According to HSE, O$_{12}$Sc$_{6}$W (#148) (-2.4% biaxial strain in the (0001) plane) has a cell parameter a of 9.034 angstrom, a cell parameter along the c axis of 8.903 angstrom, a theoretical density of 5.111 g/cm^3, a mean nearest-neighbour distance of 1.970 angstrom, a minimum first-shell distance around O of 1.907 angstrom and a d$_{max}$ from O to its first coordination shell of 2.222 angstrom. Experimentally, unstrained O12Sc6W (R-3) has a = 9.321, c = 8.82 Å (diffraction).
At the GGA-PBEsol level, NaSScSe (#160) shows a wavenumber of the lowest-lying optical phonon at the Brillouin zone centre (negative if imaginary) of 136.7 1/cm.
At the PET-OMat-S (machine-learned potential) level, C$_{4}$HfSi$_{2}$Ti (#156) shows a wavenumber of the lowest-lying optical phonon at the Brillouin zone centre (negative if imaginary) of 63.07 1/cm.
At the GGA-PBEsol level, Co$_{2}$Fe$_{3}$Pd$_{3}$ (#47) shows a net magnetization of 1.59 Bohr magnetons per atom.
At the GGA-PBEsol level, TlHgF3 (Pm-3m) shows an extinction coefficient k at 193 nm of 0.699, a directionally averaged long-wavelength refractive index of 1.950 and a birefringence n$_{∥}$ − n$_{⊥}$ relative to the optic axis of 0.000.
At the MACE-MPA-0 (machine-learned potential) level, delta-hafnium mononitride (+1.2% uniaxial strain along [111]) shows a mean atomic volume of 11.7 Å³ per atom. Experimentally, unstrained HfN (Fm-3m) has a volume of 11.53 Å³/atom (diffraction).
According to PET-OMat-S (machine-learned potential), PdIn2 (Fm-3m) has a mean atomic volume of 22.6 Å³ per atom.
At the PET-OMat-S (machine-learned potential) level, CoV$_{3}$ (#223) (-1% biaxial strain in the (110) plane) shows a mean atomic volume of 12.4 Å³ per atom.
According to r²SCAN, UCo4Sn (F-43m) (+0.5% uniaxial strain along [111]) has a cell parameter a of 6.892 angstrom, a theoretical density of 12.02 g/cm^3, a mean nearest-neighbour distance of 2.548 angstrom, a minimum first-shell distance around Co of 2.393 angstrom, a d$_{max}$ from Co to its first coordination shell of 2.481 angstrom and an average transverse strain of -0.166 %.
According to GGA-PBEsol, AlNaSe$_{4}$Zn$_{2}$ (#121) has a wavenumber of the lowest-lying optical phonon at the Brillouin zone centre (negative if imaginary) of 52.06 1/cm.
According to LDA, FeNaP (#129) (remark: doubtful: it includes the strain energy of another functional's geometry) has a formation enthalpy of -0.59 eV atom⁻¹.
At the TM level, AlB2-type chromium diboride shows a mean atomic volume of 7.6 Å³ per atom. In the lab, it shows a volume of 7.82 Å³/atom (diffraction).